{"compound": "MoWTe2S2", "system": "2D form, +4.8% biaxial strain in its plane", "method": "PET-OMat-S (machine-learned potential)", "strain energy per atom [meV/atom]": 51.86, "mean normal membrane stress (tension positive) [N/m]": 4.527}
{"compound": "Co6Fe3GeSi2", "space_group": "P-3m1, no. 164", "method": "MACE-MPA-0 (machine-learned potential)", "lowest Γ-point phonon frequency excluding acoustic modes (imaginary reported as negative) [cm^-1]": 87.38}
{"compound": "Al2CoLa", "space_group": "Cmmm, no. 65", "method": "PET-OMat-S (machine-learned potential)", "mean atomic volume [A^3/atom]": 20}
{"compound": "FeMnAs", "space_group": "P-62m, no. 189", "system": "+1.5% biaxial strain in the (10-10) plane", "method": "DFT-PBEsol", "highest spin magnetic moment among all atomic sites [Bohr magnetons]": 3.172, "measured": "unstrained FeMnAs (P4/nmm): ordered moment = 3.6 μB (for Mn, neutron diffraction)"}
{"compound": "Cu5Ni4Co", "space_group": "P-6m2, no. 187", "system": "at 10 GPa", "method": "EAM (force field)", "mean atomic volume [A^3/atom]": 11}
{"compound": "Li2Ga2SiGe3O12", "space_group": "P1", "system": "on the lattice of Li2Al2SiGe3O12", "method": "DFT-PBE", "CBM effective mass [mₑ]": 0.38}
{"compound": "α-Zr2N2S", "system": "+2.4% biaxial strain in the (11-20) plane", "method": "DFT-PBEsol", "remark": "without LO-TO splitting", "highest Γ-point phonon frequency [cm^-1]": 580}
{"compound": "CsI", "space_group": "Fm-3m, no. 225", "system": "+3% biaxial strain in the (001) plane", "method": "MACE-MPA-0 (machine-learned potential)", "lowest Γ-point phonon frequency excluding acoustic modes (imaginary reported as negative) [cm^-1]": 49.95}
{"compound": "Zr3GeO8", "space_group": "Pmm2, no. 25", "method": "DFT-PBEsol", "CBM effective mass [mₑ]": 0.49}
{"compound": "ZnSc2GeO6", "space_group": "P-6m2, no. 187", "method": "MACE-MPA-0 (machine-learned potential)", "modulus of rigidity (Hill average) [GPa]": 42.05, "Hill Young's modulus EH [GPa]": 114.2, "second-order elastic constant C11 [GPa]": 209.8, "second-order elastic constant C12 [GPa]": 145.5, "second-order elastic constant C13 [GPa]": 105.7, "second-order elastic constant C33 [GPa]": 135.8}
{"compound": "TiSi", "space_group": "Cmmm, no. 65", "system": "+0.5% uniaxial strain along [001]", "method": "DFT-PBE", "lowest Γ-point phonon frequency excluding acoustic modes (imaginary reported as negative) [cm^-1]": 123.0}
{"compound": "AlLu4LiSe8", "space_group": "F-43m, no. 216", "system": "+2.4% biaxial strain in the (110) plane", "method": "DFT-PBE", "theoretical Eg [eV]": 0.5}
{"compound": "MoW3", "space_group": "R-3m, no. 166", "system": "-1% biaxial strain in the (0001) plane", "method": "DFT-r2SCAN", "out-of-plane strain ε⊥ for the (0001) orientation [%]": 0.893}
{"compound": "SnFe3Si", "space_group": "R3m, no. 160", "method": "DFT-PBE", "theoretical Eg [eV]": 0.0}
{"compound": "Sr4As3", "space_group": "I-43d, no. 220", "method": "DFT-PBE", "mean atomic volume [A^3/atom]": 31, "measured": "Sr4As3 (Pbam): volume = 30.46 Å³/atom (diffraction)"}
{"compound": "SiGe", "space_group": "P21/m, no. 11", "system": "-1% biaxial strain in the (001) plane", "method": "DFT-PBEsol", "lattice parameter along the a axis [angstrom]": 5.478, "b-axis length [angstrom]": 3.884, "c [angstrom]": 7.888, "theoretical density [g cm⁻³]": 3.986, "mean distance to the closest neighbouring atom [angstrom]": 2.365, "shortest Si–neighbor distance in the first coordination shell [angstrom]": 2.345}